{"compound": "BInSb2", "space_group": "P3m1", "method": "revPBE", "density of states within about 0.2 eV of the Fermi energy [states/eV per atom]": 0.232, "mean Fermi velocity ⟨vF⟩ [10⁵ m/s]": 4.096}
{"compound": "CoCu5Ni4", "space_group": "P-6m2", "system": "under 20 GPa", "method": "PBEsol", "near-EF spin polarization [%]": -23.89}
{"compound": "ordered Mg0.2Zn0.8S", "space_group": "R3m", "method": "PET-OMAD-S (machine-learned potential)", "Hill-averaged shear modulus GH [GPa]": 28.46, "Hill-averaged Young's modulus [GPa]": 75.25, "elastic stiffness c11 [GPa]": 112.7, "elastic stiffness c12 [GPa]": 54.56, "elastic stiffness c13 [GPa]": 42.25, "elastic stiffness c33 [GPa]": 131.8}
{"compound": "C3Hf2NTi2", "space_group": "R3m", "method": "optB88-vdW", "density of states within about 0.2 eV of the Fermi energy [states/eV per atom]": 0.181}
{"compound": "PbZnAsI", "space_group": "Pmm2", "method": "MACE-MPA-0 (machine-learned potential)", "average volume per atom [Å^3/atom]": 35.5}
{"compound": "GeTe", "space_group": "P63/mmc", "method": "LDA", "average volume per atom [Å^3/atom]": 25.4, "expt.": "GeTe (Fm-3m): volume = 27.16 Å³/atom (diffraction)"}
{"compound": "AsNiRe", "space_group": "F-43m", "system": "in the unit cell of ReNiSb", "method": "PBE", "magnetic moment [Bohr magnetons per atom]": 0.81}
{"compound": "BaO2SSn", "space_group": "P4/mmm", "system": "under 1.5 GPa", "method": "PBE", "remark": "doubtful", "density of states within about 0.2 eV of the Fermi energy [states/eV per atom]": 0.086}